First-principles data

| Crystal | Space group | Case | Method | Remark | Computed band gap [eV] | measured |
|---|---|---|---|---|---|---|
| Mg₂HgZnS₄ | Cm, monoclinic | - | PBEsol | - | 1.52 | - |
| AlBNP | P-6m2, hexagonal | - | RPBE+D3 | - | 0.27 | - |
| CsKCl₂ | R-3m, rhombohedral | P = 6 GPa | HSE06@PBE | - | 6.53 | - |
| 8H-ZnS | P6₃mc, hexagonal | - | HSE06@PBE | - | 3.15 | band gap 3.83 eV (8H) |
| BaCu | P63/mmc | - | LDA | - | 0.00 | - |
| ZrGeO₄ | I4₁/a, tetragonal | - | GW (G0W0 from PBE) | - | 5.78 | - |
| Rb₂Sn₂O₃ | R-3m, rhombohedral | using the K₂Sn₂O₃ cell parameters | HSE06@PBE | - | 1.59 | - |
| Sn₂S₃Se | - | 2D slab | WC | - | 0.31 | - |
| La₂FeAlO₆ | R-3, rhombohedral | -0.8% (0001) biaxial strain | PBEsol | doubtful: the run may have ended in a false, metastable or unconverged electronic or spin state | 0.00 | - |
| pyrite-type PdSe₂ | - | -3% strain applied along the [111] axis | PBEsol | - | 0.00 | unstrained PdSe2 (Pbca): band gap 0.4 eV (powder, resistivity) |
| Pb2TiSnO6 | I4/m | +0.5% biaxial strain in the (110) plane | LDA | - | 2.24 | - |
| TiHfO₄ | Cmmm, orthorhombic | -0.8% (001) biaxial strain | HSE06 | - | 3.76 | TiHfO4 (orthorhombic, Pbcn): optical gap 3.42 eV (film, as deposited, indirect allowed transition, XPS Hf:Ti 0.48:0.52, optical absorption) |